C6H8FeN4O3 (P-1): theory against experiment

Volume: calculated: r2SCAN+rVV10 9.92 Å³/atom | experiment: 10.95 Å³/atom (110 K, diffraction)